DFT results

## Y₃La₃Ta₂O₁₄ in C2, #5
MACE-MPA-0 (machine-learned potential) results
remark: without LO-TO splitting
highest Γ-point phonon frequency: 816 cm^-1

## Zn₂Sb₂O₇ in C2/m, #12, +2.4% uniaxial strain along [001], other dimensions held
AK13 results
CBM effective mass: 0.37 m₀

## Ni in Fm-3m, +1.5% uniaxial strain along [111]
vdW-DF-cx results
mean atomic volume: 10.6 Å3/atom
measured: unstrained Ni (Fm-3m): volume = 10.94 Å³/atom (diffraction)

## SrNiPb₂ in Cmcm, #63, at 4.5 GPa
TM results
D(E) averaged from about 0.2 eV below to about 0.2 eV above E_F: 0.559 states/eV per atom

## TiS3 in Cmcm
LDA results
enthalpy of formation: -1.31 eV per atom

## C₁₁H₁₇NO₃ in P1, #1, at 4 GPa
r²SCAN+D3(BJ) results
mean atomic volume: 6.9 Å3/atom
measured: C11H17NO3 (P1) at ambient pressure: volume = 8.79 Å³/atom (150 K, diffraction)

## HfZr in P-6m2, +3% biaxial strain in the (0001) plane
GGA-PBEsol results
calculated band gap: 0.00 eV

## HfMnSe4 in C2/m
r²SCAN+rVV10 results
calculated band gap: 0.00 eV

## Cd₃Pb₅O₈ in Cm, #8
HSE results
calculated direct gap E_g,dir: 2.593 eV

## Al₂GeSe in I4̄2d, #122, -2.4% biaxial strain in the (001) plane
r²SCAN+D3(BJ) results
mean atomic volume: 22.8 Å3/atom

## Ag₄CoAl₅ in P4/mmm, #123
r²SCAN results
mean atomic volume: 15.3 Å3/atom

## RuIr4Si5 in Cmmm, on the lattice of RuCo4Si5
GGA-PBEsol results
D(E) averaged from about 0.2 eV below to about 0.2 eV above E_F: 0.570 states/eV per atom

## Cr₃C₂ in P4/mbm, #127, +0.5% biaxial strain in the (110) plane
r²SCAN results
lattice parameter a: 5.210 Å
c: 3.112 Å
D_calc: 7.077 g/cm^3
⟨d_NN⟩: 1.940 Å
min. Cr–1NN distance: 2.110 Å
maximum first-shell bond length around chromium: 2.211 Å
measured: unstrained Cr3C2 (orthorhombic, Pnma): density = 6.68 g/cm³ (theoretical density)

## ordered ZrS₁.₅Se₀.₅ in Fmm2, #42, at 4 GPa
rVV10 results
D(E) averaged from about 0.2 eV below to about 0.2 eV above E_F: 0.452 states/eV per atom

## Mg4SnSe2Te3 in R3m
BEEF-vdW results
remark: doubtful: the gap is so narrow that the bands may be crossed or inverted
calculated band gap: 0.09 eV

## Rb₃Ag₃As₂ in R3̄m, #166
GGA-PBEsol results
mean atomic volume: 29.0 Å3/atom

## TiMnIrNi in P42/mmc
r²SCAN results
bulk modulus: 197 GPa

## RbIn₂TiCl₆ in R3, #146, +0.75% biaxial strain in the (0001) plane
GGA-PBEsol results
D(E) averaged from about 0.2 eV below to about 0.2 eV above E_F: 0.677 states/eV per atom
spin polarization near E_F: 100 %
maximum spin magnetic moment on a single atom: 0.871 μB
energy difference ΔE with respect to the unstrained lattice: 0.265 meV per atom
direction-averaged in-plane stress σ_ip (positive for tension): 0.142 GPa

## Cr₃VAl₄ in P4/mmm, #123
PBEsol+SOC results
magnetic moment: 1.09 μB/atom

## PbCdSe₂ in Pmmn, #59
LDA results
remark: doubtful: the gap is so narrow that the bands may be inverted
CBM effective mass: 0.25 m₀

## MgZn₂InGaO₆ in Pm, #6, +1.5% biaxial strain in the (001) plane, other dimensions held
GGA-PBEsol results
orientationally averaged effective hole mass (harmonic average): 0.828 m₀
energy difference ΔE with respect to the unstrained lattice: 5.631 meV per atom
direction-averaged in-plane stress σ_ip (positive for tension): 5.191 GPa

## CsNiS2 in Immm
r²SCAN results
mean atomic volume: 27.7 Å3/atom

## Cu₂PbS₂Te in Imm2, #44, at 0.5 GPa
r²SCAN results
remark: doubtful: it relaxed to a cell whose proportions differ from the given one's by over 8%
D(E) averaged from about 0.2 eV below to about 0.2 eV above E_F: 0.760 states/eV per atom

## Mg₆NiGa₂ in P6̄2m, #189
SevenNet-l3i5 (machine-learned potential) results
mean atomic volume: 18.9 Å3/atom

## TaMnIr₂ in Pmmm, #47, at 8 GPa
GGA-PBEsol results
remark: not the ground state
mean atomic volume: 13.8 Å3/atom

## BaPt₂Sb₂ in I4/mmm, #139
MACE-MPA-0 (machine-learned potential) results
mean atomic volume: 25.9 Å3/atom

## TiIr₂ in Fd3̄m, #227
HSE results
remark: without LO-TO splitting
highest Γ-point phonon frequency: 288 cm^-1

## La₂TiZnAs₂O₂ in P4̄m2, #115, on the lattice of La2TiZnSb2O2
r²SCAN results
D(E) averaged from about 0.2 eV below to about 0.2 eV above E_F: 0.589 states/eV per atom

## AtIBr2 in Cmc21
rVV10 results
CBM effective mass: 0.18 m₀

## HfTiGe in P4/nmm, #129, +2% biaxial strain in the (110) plane
r²SCAN results
mean atomic volume: 18.1 Å3/atom

## LiNa2VSe4 in I-42m
LDA results
CBM effective mass: 1.00 m₀

## Pt₅Ni₃ in I4̄m2, #119
EAM (force field) results
lowest q = 0 optical phonon frequency ν_opt (minus sign if imaginary): 81.20 cm^-1